DFT results

With HSE06, we obtain for Nb₃SI₇ in C2/m, no. 12 a theoretical minimum vertical gap between the valence and conduction bands of 1.54 eV.

With HSE06, we obtain for KLuMg₆S₈ in R3̄m, no. 166 a theoretical minimum vertical gap between the valence and conduction bands of 3.95 eV.

With HSE06, we obtain for RaBa₂SrCe₃ThAs₈ in C2/m, no. 12 a theoretical minimum vertical gap between the valence and conduction bands of 0.89 eV.

Calculations on MgGaSbSe in Pmn21 with HSE06 yield a theoretical minimum vertical gap between the valence and conduction bands of 1.66 eV.

Calculations on CdInSbTe in R3m, no. 160 with HSE06 yield a theoretical minimum vertical gap between the valence and conduction bands of 0.82 eV.

Calculations on Ag2PdWS4 in P-42m with HSE06 yield a theoretical minimum vertical gap between the valence and conduction bands of 1.75 eV, a calculated density of 4.99 g/cm^3 and an energy relative to competing phases of 146 meV/atom.

With HSE06, we obtain for ordered Ge₀.₁Si₀.₉C in P3m1, no. 156 a theoretical minimum vertical gap between the valence and conduction bands of 3.73 eV, a calculated density of 3.54 g/cm^3 and an energy relative to competing phases of 46 meV/atom.

Calculations on AlGe₃Sb in Pnma, no. 62 with HSE06+D3 yield a theoretical minimum vertical gap between the valence and conduction bands of 0.93 eV, a theoretical band gap including spin-orbit coupling of 0.61 eV, a calculated density of 4.97 g/cm^3 and an energy relative to competing phases of 57 meV/atom.

With HSE06, we obtain for hafnia in Pbca, no. 61 a theoretical minimum vertical gap between the valence and conduction bands of 5.66 eV. When HfO2 (monoclinic, P21/c) is measured, the smallest direct gap is 5.61 eV (powder, 300 K, diffuse reflectance).

Calculations on NaSr3CBr3 in I4132 with HSE06 yield a theoretical minimum vertical gap between the valence and conduction bands of 0.94 eV.

Calculations on Mg₂Pt₃O₈ in P6₃mc, no. 186 with r²SCAN yield a theoretical minimum vertical gap between the valence and conduction bands of 1.55 eV.

With HSE06, we obtain for CdZnSn2Sb4 in I-4 a theoretical minimum vertical gap between the valence and conduction bands of 0.36 eV.

With HSE06, we obtain for Bi₂GeS₄ in R3̄m, no. 166 a theoretical minimum vertical gap between the valence and conduction bands of 1.22 eV.

With r²SCAN, we obtain for MgGaTiN₃ in Cc, no. 9 a theoretical minimum vertical gap between the valence and conduction bands of 3.35 eV.

Calculations on Cs2WSe2S2 in Pnma with HSE06 yield a theoretical minimum vertical gap between the valence and conduction bands of 2.51 eV.

With HSE06, we obtain for cadmium diarsenide in P2₁/c, no. 14 a theoretical minimum vertical gap between the valence and conduction bands of 0.64 eV.

With HSE06, we obtain for pentavanadium octasulfide in C2/m, no. 12 a theoretical minimum vertical gap between the valence and conduction bands of 1.10 eV.

Calculations on Mg₂RuIrO₆ in R3, no. 146 with r²SCAN yield a theoretical minimum vertical gap between the valence and conduction bands of 0.45 eV.

Calculations on marcasite-type iron diselenide in Pnnm, no. 58 with HSE06 yield a theoretical minimum vertical gap between the valence and conduction bands of 2.20 eV.

Calculations on MgGe₂As₂Se₂ in R3̄m, no. 166 with r2SCAN+rVV10 yield a theoretical minimum vertical gap between the valence and conduction bands of 0.68 eV.

Calculations on HgW6O18 in P6 with HSE06 yield a theoretical minimum vertical gap between the valence and conduction bands of 1.32 eV, a calculated density of 7.68 g/cm^3 and an energy relative to competing phases of 30 meV/atom.

Calculations on AuScO₂ in R3̄m, no. 166 with HSE06 yield a theoretical minimum vertical gap between the valence and conduction bands of 2.95 eV and a theoretical band gap including spin-orbit coupling of 2.70 eV.

Calculations on ordered Hg₀.₅Zn₀.₅Se in P4₁22, no. 91 with HSE06 yield a theoretical minimum vertical gap between the valence and conduction bands of 2.06 eV.

Calculations on Ti₃O₃F₆·H₂O in Cmm2, no. 35 with r2SCANh yield a theoretical minimum vertical gap between the valence and conduction bands of 3.82 eV, a calculated density of 2.91 g/cm^3 and an energy relative to competing phases of 100 meV/atom.

Calculations on Ta₂MoO₆ in P4₂/mnm, no. 136 with HSE06 yield a theoretical minimum vertical gap between the valence and conduction bands of 1.36 eV.

Calculations on ZnInNS in R3m, no. 160 with HSE06 yield a theoretical minimum vertical gap between the valence and conduction bands of 1.01 eV.

With r2SCAN+rVV10, we obtain for zincblende magnesium selenide a theoretical minimum vertical gap between the valence and conduction bands of 3.31 eV. As measured, it has a band gap of 4.05 eV (zinc blende, 300 K).

Calculations on ordered Hg₀.₄Zn₀.₆S in C2, no. 5 with r2SCANh yield a theoretical minimum vertical gap between the valence and conduction bands of 1.87 eV, a theoretical band gap including spin-orbit coupling of 1.86 eV, a calculated density of 5.77 g/cm^3 and an energy relative to competing phases of 19 meV/atom.

Calculations on SrLaCuS₃ in Pnma, no. 62 with HSE06 yield a theoretical minimum vertical gap between the valence and conduction bands of 2.03 eV, a theoretical band gap including spin-orbit coupling of 2.03 eV, a calculated density of 4.77 g/cm^3 and an energy relative to competing phases of -19 meV/atom. In the lab, SrLaCuS3 (alloy, Pnma) shows a band gap of 1.86 eV (diffuse reflectance).

Calculations on silver(I) nitrate in R3c, no. 161 with HSE06 yield a theoretical minimum vertical gap between the valence and conduction bands of 3.76 eV.

With r2SCAN+rVV10, we obtain for TlCu₃In₆GeTeSe₁₂ in R3, no. 146 a theoretical minimum vertical gap between the valence and conduction bands of 0.62 eV.

Calculations on cadmium telluride with HSE06 yield a theoretical minimum vertical gap between the valence and conduction bands of 1.57 eV. In experiments on CdTe (F-43m), the band gap is 1.4 eV (zincblende).